Simulation summary

hexagonal GaS was studied in vdW-DF-cx, Reuss's bound, as under hydrostatic pressure, where its bulk modulus K equals 26 GPa. In experiments on it, the bulk modulus is 37 GPa. face-centered cubic Ni was studied in PBEsol, where its a equals 3.463 Å. In the lab, Ni (Fm-3m) shows a = 3.517 Å (fcc). KNO3 phase II was studied in RPBE, where its static dielectric constant κ equals 6. Experiment gives it a static permittivity of 5 (niter). Within r²SCAN+rVV10, CsMnBr3 (space group #194) is found to have a ΔH_f of -1.6 eV atom⁻¹. CaB3O3(OH)5·4H2O (space group P21/c) was studied in rev-vdW-DF2 (remark: it relaxed far from the starting structure), where its ΔH_f equals -1.6 eV atom⁻¹. Within r²SCAN+rVV10, paraelectric SbSI is found to have an isotropic modulus of rigidity of 12.3 GPa, an isotropic Young's modulus of 30.9 GPa, a ν_iso of 0.260, an elastic constant C11 of 32.0 GPa, an elastic constant C12 of 10.6 GPa and an elastic constant C13 of 9.4 GPa. triclinic RuP4 was studied in r²SCAN, where its calculated bandgap equals 1.3 eV. In the lab, it shows a band gap of 0.64 eV (h, triclinic, powder, 400 to 550 K, thermal gap, twice the resistivity activation energy, resistivity vs temperature). Within PBEsol, CeIn3 (space group #221) is found to have a volume of 25 A^3/atom. In the lab, CeIn3 (Pm-3m) shows a volume of 25.80 Å³/atom (diffraction).